When the radium magnesium selenide RaMg₂Se₃ [Immm] is calculated with HSE06, the calculated band gap is 2.67 eV.
We ran HISS on paramontroseite VO₂ (+2% (001) biaxial strain) and found that its largest atomic spin magnetic moment is 0.883 μ_B, its strain energy is 8.551 meV/atom and its average in-plane stress (tensile positive) is 6.783 GPa.
When AgAlGeO₄ [I-4] is calculated with r2SCAN, the atomic volume is 14.3 Å³ per atom.
When the lanthanum yttrium oxide LaY₃O₆ [Cm] is calculated with HSE06, the calculated band gap is 5.53 eV.
When chromatite (CaCrO₄) is calculated with PET-OMAD-S (machine-learned potential), the atomic volume is 13.5 Å³ per atom. Experimentally, it has a volume of 13.89 Å³/atom (diffraction).
We ran PBEsol on Ca₄AsS₂Cl [I4/mmm] and found that its single-crystal elastic constant C33 is 98.95 GPa, its single-crystal elastic constant C44 is 27.33 GPa, its Poisson's ratio (Voigt–Reuss–Hill average) is 0.222, its longitudinal acoustic velocity (polycrystalline average) is 5.748 km s⁻¹, its polycrystalline shear wave velocity is 3.436 km s⁻¹ and its Debye temperature from elastic constants is 395.0 K.
We ran optB88-vdW on Au2Zn [I4/mmm] and found that its calculated band gap is 0.00 eV.
We ran MS1 on intermetallic CaHfZrIr₂ [I-4m2] and found that its atomic volume is 21.9 Å³ per atom.
When intermetallic Ca₂AuGa₃ [Cm] (-2.4% uniaxial strain parallel to [001]) is calculated with r2SCAN+SOC, the density of states N(E) averaged over approximately EF ± 0.2 eV is 0.344 states/eV per atom, the strain energy is 3.314 meV/atom and the σ_uniaxial (tensile > 0) is -2.212 GPa.
When Mg₃ZnSeTe₃ [Cm] is calculated with r2SCAN, the hole eff. mass (directional harmonic avg.) is 0.450 mₑ, the Voigt–Reuss–Hill shear modulus is 16.56 GPa, the VRH Young's modulus is 43.96 GPa, the Poisson's ratio (Voigt–Reuss–Hill average) is 0.327 and the longitudinal acoustic velocity (polycrystalline average) is 3.977 km s⁻¹.
We ran r2SCAN on intermetallic Ca₂MgNi₂ [Immm] and found that its density of states N(E) averaged over approximately EF ± 0.2 eV is 0.470 states/eV per atom.
We ran BEEF-vdW on intermetallic La₃Pt₆CuAu₂ [C2/m] and found that its density of states N(E) averaged over approximately EF ± 0.4 eV is 0.327 states/eV per atom.
We ran r2SCAN on Rb₂TeCl₄I₂ [I4/m] and found that its average electron effective mass is 0.68 mₑ.
We ran PBEsol on MgCdSnSe3 [Cm] and found that its atomic volume is 23.1 Å³ per atom.
When intermetallic SrPdAg₄ [P-6m2] (ε_biax = -3% in the (10-10) plane, all other strains zero) is calculated with PET-OMAD-S (machine-learned potential) (remark: without LO-TO splitting), the highest optical phonon frequency at Γ is 246 1/cm.
When the magnesium zinc oxide MgZn₂O₃ [P-3m1] is calculated with MACE-MPA-0 (machine-learned potential), the E_f is -1.90 eV atom⁻¹.
When Hf3Pd [P4/mmm] is calculated with HSE12s, the lowest zone-center optical phonon frequency (negative if imaginary) is 89.23 1/cm.
We ran optB88-vdW on the lead tin telluride PbSnTe₂ [R3m] (uniaxial ε_[1-100] = +2.4%, ε⊥ = 0) and found that its strain energy is 3.079 meV/atom and its σ_uniaxial (tensile > 0) is 1.158 GPa.
When intermetallic Y₄Au₃Li [P4/mmm] is calculated with PET-MAD-S 1.6 (machine-learned potential) (remark: without LO-TO splitting), the highest optical phonon frequency at Γ is 337 1/cm.
We ran r2SCAN+D4 on Ga₄P₂AsSb [P-4m2] (remark: doubtful: it includes the strain energy of another functional's geometry) and found that its E_f is -0.37 eV atom⁻¹.
When pyrite-type ZnSe₂ is calculated with r2SCAN, the atomic volume is 20.9 Å³ per atom.
When BeHg3S2Se2 [Fmm2] is calculated with r2SCANh, the calculated lowest direct band-gap energy E_dir is 1.065 eV.
We ran HSE06 on Al₂PSb [R3m] (remark: without LO-TO splitting) and found that its highest optical phonon frequency at Γ is 440 1/cm.
We ran BEEF-vdW on ZrNb₃C₂P₂ [P3m1] and found that its density of states N(E) averaged over approximately EF ± 0.2 eV is 0.258 states/eV per atom.